| formula | space group | system | expt. | method | remark | highest phonon wavenumber at q = 0 (without LO–TO splitting) [cm^-1] |
|---|---|---|---|---|---|---|
| yttrium aluminum nitride (YAlN₂) | P3m1 | - | - | PBEsol | without LO-TO splitting | 705 |
| AlGa₂AsSb₂ | P3m1 | - | - | PBEsol | without LO-TO splitting | 317 |
| Ga₃PAs₂ | Imm2 | -2.25% uniaxial deformation along [001], cell otherwise fixed | - | PBE | without LO-TO splitting | 351 |
| GeSi₃O₈ | C2 | - | - | r²SCAN | without LO-TO splitting | 1181 |
| CsCl-type AgLi | - | uniaxially strained by +2% along [110] | - | PBE | without LO-TO splitting | 318 |
| α-cristobalite SiO2 | P41212 | at 3 GPa | SiO2 (P41212) at ambient pressure: highest zone-centre phonon 1196 cm⁻¹ (powder, infrared spectroscopy) | non-SCC DFTB (tight binding) | without LO-TO splitting | 1129 |
| yttrium thallium oxide (YTlO₃) | R32 | - | - | PBE | without LO-TO splitting | 528 |
| intermetallic CuRuMoNi | F4̄3m | - | - | PET-OMat-S (machine-learned potential) | without LO-TO splitting | 213 |
| intermetallic Pt₂Cu₂InAl | P6̄m2 | - | - | PET-OMat-S (machine-learned potential) | without LO-TO splitting | 271 |
| corundum-type Ga₂O₃ | - | -2% (0001) biaxial strain | Ga2O3 (corundum, R-3c): highest zone-centre phonon 686.7 cm⁻¹ (film, Raman scattering) | GFN1-xTB (tight binding) | without LO-TO splitting | 554 |
| L12 SnPd₃ | - | +1% uniaxial deformation along [111], cell otherwise fixed | - | rev-vdW-DF2 | without LO-TO splitting | 197 |
| lanthanum selenide (LaSe) | Fm3̄m | fixed LaS cell | - | PBEsol | without LO-TO splitting | 225 |